DFT results

[PBE+D3(BJ)] ZrNCl in R-3m (remark: without LO-TO splitting): highest zone-center phonon = 608 cm-1 [measured: highest zone-centre phonon = 605 cm⁻¹ (Raman scattering)]
[DFT-PBEsol] HfGeO4 in Cmmm, -2.4% (010) biaxial strain, out-of-plane dimension fixed: energy relative to the unstrained cell = 29.76 meV/atom, mean in-plane stress, positive in tension = -18.79 GPa
[DFT-PBEsol] zirconium molybdenum nitride ZrMoN2 in P-6m2, (0001) plane strained biaxially by +2%: lattice constant a = 2.996 Å, lattice constant c = 5.758 Å, density = 7.981 g/cm³, mean distance to the nearest neighbour = 2.210 Å, shortest distance from Zr to its first shell of neighbours = 2.339 Å, longest distance from Zr to its first shell of neighbours = 2.339 Å
[PET-OMAD-S (machine-learned potential)] cadmium magnesium telluride CdMgTe2 in P-4m2: volume = 33.8 Å³/atom
[DFT-PBEsol] calcium cadmium zinc antimonide CaCdZnSb2 in P3m1, (0001) plane strained biaxially by -2%: calculated band gap = 0.16 eV
[PW91] AlCu in R-3m, +2.4% uniaxial strain along [0001]: volume = 13.8 Å³/atom [measured: unstrained AlCu (C2/m): volume = 14.03 Å³/atom (diffraction)]
[rev-vdW-DF2] ScBN2 in P-6m2: density = 2.452 g/cm³, mean distance to the nearest neighbour = 1.828 Å, lattice constant a = 3.166 Å, lattice constant c = 6.536 Å, mean distance from the Sc site to its 3 nearest neighbours = 1.828 Å
[PBEsol+D3(BJ)] Rb4Si2GeCS2 in Cm, +2.4% uniaxial strain along [100], other dimensions held (remark: doubtful): hole mass (harmonic mean over directions) = 1.714 m_e
[PBE0] diamond cubic Si in Fd-3m: calculated band gap = 1.80 eV [measured: band gap = 1.11 eV (cubic)]
[MACE-MPA-0 (machine-learned potential)] gold chromium oxide AuCrO2 in C2/m (remark: doubtful): volume = 12.8 Å³/atom
[PBEsol+U] monoclinic WNiO4, +1.5% [001] uniaxial strain: magnetic moment = 0.33 μB/atom
[DFT-PBEsol] hafnium iron selenide HfFeSe in F-43m, +2.4% [111] uniaxial strain: lattice constant a = 5.756 Å, density = 10.92 g/cm³, mean distance to the nearest neighbour = 2.475 Å, shortest distance from Se to its first shell of neighbours = 2.472 Å, longest distance from Se to its first shell of neighbours = 2.553 Å, mean transverse strain = -0.748 %